Simulation summary

copper zinc aluminum telluride CuZn2AlTe4 [I-42m]; hybrid DFT (HSE06); calculated band gap: 2.26 eV
orthorhombic dicalcium silicide; hybrid DFT (HSE06); calculated band gap: 0.67 eV [experimental value: band gap = 0.9 eV (298 K)]
RbIn2SbO6 [C2/m]; DFT (r2SCAN); calculated band gap: 3.03 eV
potassium platinum arsenide K2PtAs2 [Cmcm]; r²SCAN+rVV10; calculated band gap: 0.00 eV
RbTlSn2Se6 [P1]; hybrid DFT (HSE06); calculated band gap: 1.87 eV
Rb4BiAs3 [C2221]; hybrid DFT (HSE06); calculated band gap: 1.21 eV
MgB2C2 [Pnnm]; hybrid DFT (HSE06); calculated band gap: 2.24 eV
BaCS3 [Pnma]; hybrid DFT (HSE06); calculated band gap: 1.94 eV
H4Si4B2O9 [P1]; DFT-PBE; calculated band gap: 6.63 eV
K2(OH)Br [P2_1/m]; hybrid DFT (HSE06); calculated band gap: 5.17 eV
CsAlGe3O8 [P-1]; DFT (r2SCAN); calculated band gap: 4.19 eV
osmium tantalum vanadium oxide Os2Ta8V2O7 [Cmmm]; DFT-PBE; calculated band gap: 0.00 eV
lithium silver aluminum sulfide LiAgAl2S4 [Pc]; DFT-PBE; calculated band gap: 2.74 eV
yttrium iron aluminum germanide Y2FeAl4Ge2 [I4/mmm]; DFT (r2SCAN); calculated band gap: 0.00 eV
Hf2ON2 [P-3m1]; hybrid DFT (HSE06); calculated band gap: 2.83 eV
palladium gold chloride PdAu2Cl4 [P-1]; hybrid DFT (HSE06); calculated band gap: 1.77 eV
Na3O(NO2) [Amm2]; DFT (r2SCAN); calculated band gap: 1.27 eV
calcium gallium nitride CaGa2N2 [R-3m]; hybrid DFT (HSE06); calculated band gap: 2.35 eV
Ti5CAs3 [P6_3/mcm]; DFT (r2SCAN); calculated band gap: 0.00 eV
strontium platinum hydride Sr2PtH4 [I4/mmm], start: r²SCAN; GW (G0W0 from r²SCAN); calculated band gap: 1.71 eV
BaRh2GeSb [I4mm]; DFT (r2SCAN); calculated band gap: 0.00 eV
lutetium yttrium nitride Lu3YN4 [R-3m]; hybrid DFT (HSE06); calculated band gap: 0.90 eV
Na2Cd4S5 [R3m]; r²SCANh; calculated band gap: 2.16 eV
sodium niobium nickel antimonide NaNbNi2Sb2 [I-42d]; hybrid DFT (HSE06); calculated band gap: 0.64 eV
Pd3ScO4 [Pm-3n]; DFT (r2SCAN); calculated band gap: 0.00 eV
K2(BF4)Cl [P-4m2]; DD-r²SCANH; calculated band gap: 9.26 eV
pyrargyrite silver thioantimonite; hybrid DFT (HSE06); calculated band gap: 1.46 eV [experimental value: band gap = 1.91 eV (single crystal, 300 K, optical absorption edge)]
BeSbF5 [Pnma]; r²SCAN+rVV10; calculated band gap: 5.47 eV
kagome metal CsTi3Bi5; DFT (r2SCAN); calculated band gap: 0.00 eV
Ba2MnIF5 [Immm]; hybrid DFT (HSE06); calculated band gap: 5.68 eV
KAuO2 [Cmcm]; hybrid DFT (HSE06); calculated band gap: 3.21 eV
Mn2CrBr6 [Pnnm]; r²SCAN+U+rVV10; calculated band gap: 1.23 eV